Calculated properties

When Ag2TlBSe4 (#82) is calculated with HSE06, the ΔE_f is -0.21 eV atom⁻¹.
When AlVO4 (#13) is calculated with BLYP, the ΔE_f is -2.90 eV atom⁻¹.
When β-Ga2O3 (#12) is calculated with r2SCAN, the ΔE_f is -2.09 eV atom⁻¹. Experimentally, it has a formation enthalpy of -1089 kJ/mol (298.15 K).
We ran r2SCAN on Be5Zr (P6/mmm) and found that its ΔE_f is -0.27 eV atom⁻¹.
When AuYTe2 (R3m) is calculated with r²SCAN+rVV10, the ΔE_f is -0.83 eV atom⁻¹.
We ran r2SCAN on Nb2Pd3 (Immm) and found that its ΔE_f is -0.36 eV atom⁻¹.
When Cd4Pd2GaAl (#187) is calculated with SevenNet-l3i5 (machine-learned potential), the ΔE_f is -0.32 eV atom⁻¹.
We ran OFR2 on NbSi (#225) (remark: doubtful: it includes the strain energy of another functional's geometry) and found that its ΔE_f is -0.22 eV atom⁻¹.
We ran WC on TlLaSTe (#160) and found that its ΔE_f is -1.34 eV atom⁻¹.
We ran HSE06 on YPt (P63/mmc) and found that its ΔE_f is -1.36 eV atom⁻¹. In the lab, YPt (Pnma) shows a formation enthalpy of -208 kJ/mol (powder, direct synthesis calorimetry at 1473 K).
When ordered WSi0.5Ge1.5 (#38) is calculated with PBEsol, the ΔE_f is -0.12 eV atom⁻¹.
We ran SOGGA on Ba3MgO4 (#65) and found that its ΔE_f is -2.36 eV atom⁻¹.